{"formula": "Mo3CrN4", "sg": "P-6m2", "case": "biaxially strained by +0.8% in the (0001) plane", "xc": "PBE", "calculated energy band gap [eV]": 0.00}
{"formula": "MgCr2O4", "sg": "Cmc2_1", "case": "+1% [001] uniaxial strain", "xc": "LDA", "remark": "doubtful", "electron effective mass [m_e]": 3.16}
{"formula": "ordered Ta0.5Nb0.5N", "sg": "Amm2", "case": "Amm2 ordering, 42% unlike pairs", "xc": "PBEsol", "average DOS within approximately ±0.4 eV of the Fermi level [states/eV per atom]": 0.094, "energy per atom referenced to the Amm2-ordered phase with 58% unlike pairs [meV/atom]": 0.157}
{"formula": "HfZr2Se6", "sg": "C2/m", "case": "+2.4% uniaxial strain along [100], other dimensions held", "xc": "PBE+D3(BJ)", "mean nearest-neighbour distance [angstrom]": 2.683, "minimum first-shell distance around Hf [angstrom]": 2.672, "longest center-to-vertex distance in the Hf coordination polyhedron [angstrom]": 2.684}
{"formula": "PbSnO3", "sg": "P4mm", "observed": "PbSnO3 (Fd-3m): band gap = 2.8 eV (powder, UV-vis diffuse reflectance)", "xc": "PBEsol", "calculated min. direct gap [eV]": 2.269}
{"formula": "TiSSe", "case": "2D form", "xc": "PBEsol", "average DOS within approximately ±0.2 eV of the Fermi level [states/eV per atom]": 0.267}
{"formula": "Y3Ni4Sn2Ge2", "sg": "Immm", "xc": "PBE", "highest spin moment of any atom [μ_B]": 0.000}
{"formula": "W4Cr", "sg": "R-3m", "case": "-1% biaxial strain in the (11-20) plane", "xc": "PBE", "(11-20) out-of-plane strain [%]": 0.849}
{"formula": "YScInN3", "sg": "P3m1", "case": "-3% [0001] uniaxial strain", "xc": "r2SCAN", "electron effective mass [m_e]": 0.51}
{"formula": "SnGeSb4Te8", "case": "sheet, +1.6% uniaxial strain in its plane, at right angles to a shortest lattice vector", "xc": "HSE06", "remark": "doubtful: the step to a band edge, which was taken from another method's bands, may not hold here", "calculated min. direct gap [eV]": 0.466}
{"formula": "GaBP2", "sg": "P-3m1", "case": "lattice parameters set to AlBP2 values", "xc": "LDA", "calculated energy band gap [eV]": 0.00}
{"formula": "SnSeTe", "sg": "P6_3mc", "case": "lattice parameters set to MoSeTe values", "xc": "rev-vdW-DF2", "average DOS within approximately ±0.2 eV of the Fermi level [states/eV per atom]": 0.680}